DFT results

PBEsol gives the magnesium silver aluminum sulfide Mg2AgAlS4 [#121] an elastic constant C13 of 57.07 GPa, an elastic constant C33 of 76.85 GPa, an elastic constant C44 of 26.82 GPa, a Poisson's ratio (Hill average) of 0.364, a longitudinal speed of sound in a polycrystal of 5.509 km/s and a transverse speed of sound in a polycrystal of 2.547 km/s.
r²SCAN gives Zr8CuRuRh2 [I4/mmm] a density of states within about 0.4 eV of the Fermi level of 0.737 states/eV per atom, a highest zone-centre vibration of the computed cell of 231.5 cm⁻¹ and an energy of mixing from Zr4RuRh and Zr4CuRh in the P4/mmm structure of 1.029 meV/atom.
PET-OMAD-S (machine-learned potential) predicts that CdSnPAs [#24] has a formation energy of -0.1 eV per atom.
HSE06 gives Mn3Co4Ge2 [P-3m1] a calculated band gap of 0.0 eV.
PET-MAD-S 1.6 (machine-learned potential) predicts that Cs2AsCl5 [#107] (remark: without LO-TO splitting) has a highest zone-center phonon of 363 cm⁻¹.
HSE06 gives NiAu2In4 [R-3m] (remark: without LO-TO splitting) a highest zone-center phonon of 219 cm⁻¹.
As measured, unstrained MgSiP2 (chalcopyrite, I-42d) has a band gap of 2.03 eV. HSE06 gives chalcopyrite MgSiP2 [I-42d] (+1.5% shear strain between [100] and [001]) a calculated band gap of 2.0 eV.
r²SCAN predicts that the nickel tin antimonide Ni2SnSb [#187] (+2.4% biaxial strain in the (0001) plane) has a resistivity from phonons at 300 K (in the basal plane) of 6.012 μΩ cm, a resistivity from phonons at 300 K (along c) of 15.99 μΩ cm, an electron-phonon coupling constant λ of 0.264 and an electrons' mean free path at 300 K of 13.66 nm.
PET-MAD-S 1.6+D3(BJ) (machine-learned potential) predicts that the scandium gallium aluminum nitride ScGa2AlN4 [#82] has a bulk modulus of 183 GPa.
In experiments on SrZrO3 (Pnma), the formation enthalpy is -1767.3 kJ/mol (298 K). PBEsol predicts that the strontium zirconium oxide SrZrO3 [#167] has a formation energy of -3.4 eV per atom.
MACE-MPA-0 (machine-learned potential) gives KCd2InTeSe3 [#8] an elastic Debye temperature of 129.2 K.
r²SCAN predicts that Au3AsTe4 [#121] has a lattice constant a of 6.280 Å, a lattice constant c of 12.44 Å, a density of 7.961 g/cm³, a mean distance to the nearest neighbour of 2.706 Å, a shortest distance from As to its first shell of neighbours of 2.724 Å and a longest distance from As to its first shell of neighbours of 2.724 Å.
PBEsol gives the zinc silicide Zn2Si [#225] a density of states within about 0.2 eV of the Fermi level of 0.219 states/eV per atom and a mean Fermi velocity of 10.03 10⁵ m/s.
GW (G0W0@r2SCAN) predicts that MgY2GeO6 [#148] has a calculated band gap of 7.3 eV.
HSE06 gives MgCdCuInSe4 [#8] an electron effective mass of 0.13 electron masses.
PET-OMat-S (machine-learned potential) predicts that In2Ga3NAs4 [#160] (+2% biaxial strain in the (0001) plane) has a volume of 24 Å³ per atom.
rVV10+SOC predicts that PoAlGaS4 [#82] has a bulk modulus of 24 GPa.
optB88-vdW gives TiPt2Se5Te [#8] a formation energy of -0.5 eV per atom.
r2SCAN+D3(BJ)-ATM gives In4Se3S3 [#8] an energy of mixing from In2S3 and In2Se3 in the Cm structure of 6.182 meV/atom.
PBEsol predicts that LiPr2Se3H [#71] has a magnetic moment of 0.6 μB per atom.
Experimentally, SiS2 (bulk chain structure of edge-sharing tetrahedra, Ibam) has a highest zone-centre phonon of 630 cm⁻¹ (Raman). PBEsol gives SiS2 [#154] (remark: without LO-TO splitting) a highest zone-center phonon of 534 cm⁻¹.
HSE06 predicts that Hg4ZnS4Te [Imm2] has a calculated smallest direct gap of 0.170 eV.
In experiments on unstrained CuInTe2 (I-42d), the band gap is 0.96 eV. HISS gives chalcopyrite CuInTe2 (-3% uniaxial strain along [100]) a calculated smallest direct gap of 1.394 eV, an energy relative to the unstrained cell of 3.312 meV/atom and a uniaxial stress, positive in tension of -1.130 GPa.
PBEsol predicts that intermetallic NaSrZnBi [#216] (on the lattice of NaSrHgBi) (remark: without LO-TO splitting) has a highest zone-center phonon of 135 cm⁻¹.
PBEsol gives the barium cadmium oxide Ba2CdO3 [#71] a volume of 18 Å³ per atom.
PBEsol gives the strontium yttrium scandium oxide Sr4YSc7O16 [#6] (at 8 GPa) a volume of 12 Å³ per atom.
r2SCAN+rVV10 gives Sr2LaFe2RuO9 [#164] (remark: doubtful: it includes the strain energy of another functional's geometry) a formation energy of -2.4 eV per atom.
r²SCAN predicts that intermetallic Mg2Cu2Al [#71] has a phonon-limited resistivity at 300 K of 7 μΩ cm.
PBEsol predicts that intermetallic LaYRhPd [#38] has a calculated band gap of 0.0 eV.
LDA predicts that the zirconium tin platinum sulfide ZrSnPtS6 [#8] (remark: doubtful: it includes the strain energy of another functional's geometry) has a formation energy of -0.9 eV per atom.
SevenNet-0 (machine-learned potential) predicts that Y2TeSe3 [#115] has an elastic constant C44 of 15.96 GPa, a Poisson's ratio (Hill average) of 0.399, a longitudinal speed of sound in a polycrystal of 4.120 km/s, a transverse speed of sound in a polycrystal of 1.686 km/s and an elastic Debye temperature of 194.3 K.
r2SCAN+rVV10 predicts that CaZn2PBr3 [#6] has a calculated smallest direct gap of 2.199 eV.